First-principles data

LiWF6 in Fm-3m, Br substituting for F, 1 in 24; HISS; density of states within about 0.4 eV of the Fermi level: 0.343 states/eV per atom
TaNb15 in Cmmm, orthorhombic, neutral v_Nb (site 3 of 7), Nb-rich case, periodic cell with 32 atoms; MACE-MPA-0 (machine-learned potential); formation energy: 2.6 eV
ScZnCrO4 in Imma, orthorhombic, neutral Zn_Cr, supercell size: 28 atoms; DFT-r2SCAN; mean outward shift of the defect site's first shell of neighbours: 0.094 Å; largest shift of a host atom: 0.117 Å
CaMg3O4 in Pmmm, orthorhombic, neutral v_O (site 3 of 3), supercell size: 32 atoms; DFT-HSE06; calculated widest gap near the Fermi level: 3.106 eV; calculated gap between filled and empty levels: 3.090 eV
WMo2Se2Te4 in P-6m2, hexagonal, neutral Mo_W, supercell size: 36 atoms; r2SCAN+rVV10; mean outward shift of the defect site's first shell of neighbours: 0.004 Å; largest shift of a host atom: 0.009 Å
Sr5Sn3 in Fmmm, Si substituting for Sn (8-fold site), 1 in 12; DFT-PBEsol; substitution energy: 1.2 eV
CoPt5Cu4 in P4/mmm; MACE-MPA-0 (machine-learned potential) (remark: without LO-TO splitting); highest zone-center phonon: 218 cm-1
CsCdInP2 in C2/m, (100) surface, 20.5 Å film; DFT-HSE06; calculated smallest direct gap: 1.363 eV
Ag3Cu7 in Pmmm, (110) surface, 8.1 Å film; DFT-HSE06; calculated band gap: 0.0 eV
M'-LuTaO4 in P2/c, Sr substituting for Lu, 1 in 4; DFT-r2SCAN; lattice constant a: 5.095 Å; lattice constant b: 5.521 Å; lattice constant c: 5.317 Å; mean distance from the doped site to its 8 nearest neighbours: 2.511 Å; change in volume per atom: 4.271 %
L12 FePd3, (311) facet, t_film = 4.6 Å; DFT-HSE06 (remark: doubtful: the cells may be in different spin or electronic states, so their differences needn't come from the stated change); work function: 4.7 eV
zinc diarsenide in P4_32_12, tetragonal, (001) facet, t_film = 14.5 Å; DFT-HSE06; ionization potential: 5.1 eV
SrRhGa3 in I4mm, tetragonal, (100) facet, t_film = 10.8 Å; r2SCAN+SOC; work function: 3.6 eV
HRhS2 in Pmn21, sheet, 1 layer; TPSS (remark: doubtful: it includes the strain energy of another functional's geometry); formation energy: -0.3 eV/atom
VNiGa in P-6m2, hexagonal, (11-20) facet, t_film = 8.1 Å; HSE03; density of states within about 0.2 eV of the Fermi level: 0.837 states/eV per atom
LiFeW2O8 in C2/c, monoclinic, Ni_Fe, substitution level 1/4; DFT-HSE06 (remark: not the ground state; doubtful); calculated widest gap near the Fermi level: 1.875 eV
Zr3FeCu in C2/m, monoclinic, (100) facet, t_film = 3.9 Å; r2SCAN+rVV10; density of states within about 0.2 eV of the Fermi level: 1.109 states/eV per atom
InGaAlP3 in Pm, monoclinic, neutral In_Al (site 2 of 2), supercell size: 24 atoms; DFT-HSE06; calculated widest gap near the Fermi level: 2.150 eV; calculated gap between filled and empty levels: 2.150 eV
Sc2In3Ga3N8 in Cm, monoclinic, neutral v_Sc (site 2 of 2), supercell size: 32 atoms; DFT-r2SCAN (remark: doubtful: the cell, or its vacuum, may be too small for this result); mean outward shift of the defect site's first shell of neighbours: 0.542 Å; largest shift of a host atom: 1.018 Å
Cu2MoSe4 in I-42m, sheet, 2 layers; r2SCAN+rVV10; electron effective mass: 0.96 m_e
Mg2GaAl2 in P2/m, monoclinic, (100) facet, t_film = 13.0 Å; DFT-PBEsol; work function: 3.7 eV
HfZrBiSb in P-3m1, trigonal, (11-20) facet, t_film = 8.2 Å; PET-OMAD-S (machine-learned potential); surface energy: 1.1 J/m2
PtAu5Zn2 in R-3m, rhombohedral, dopants far apart; r2SCAN+SOC (remark: doubtful: it includes the strain energy of another functional's geometry); interaction energy of the pair (negative for attraction): -0.177 eV
lithium ozonide in Imm2, orthorhombic; MS1; density of states within about 0.2 eV of the Fermi level: 0.192 states/eV per atom; mean Fermi velocity: 3.472 10⁵ m/s
Mg2PbMnO6 in R3, rhombohedral; PBEsol+U; magnetic moment: 0.3 μB/atom
BaNiGa2 in R-3m, rhombohedral, (11-20) facet, t_film = 10.4 Å; WC; work function: 3.0 eV
Au8Cu7Mo in Cmmm, orthorhombic, dopants far apart; DFT-PBEsol (remark: doubtful); interaction energy of the pair (negative for attraction): -0.133 eV
BaHCl in P4/nmm; DFT-r2SCAN; volume: 23 Å³/atom [lab value: volume = 23.32 Å³/atom (diffraction)]
Sn2Si5C2Ge5 in P1, triclinic, neutral Ge_Sn (next to 4 Ge), 28-site supercell, all Δμ = 0 relative to the elemental phases; DFT-r2SCAN; formation energy: -0.6 eV
scandium(III) telluride in R-3c, rhombohedral, (0001) facet, t_film = 9.9 Å; PET-OMat-S (machine-learned potential); surface energy: 0.0 J/m2
hafnium germanate in C2/c, monoclinic, Na_Ge, substitution level 1/4; M11; calculated widest gap near the Fermi level: 3.978 eV; net spin moment of the cell: 3 μB; largest spin moment on one atom: 0.652 μB
LaYAuZn in P4mm, tetragonal, (110) facet, t_film = 7.7 Å; SCAN+rVV10 (remark: doubtful); density of states within about 0.2 eV of the Fermi level: 0.761 states/eV per atom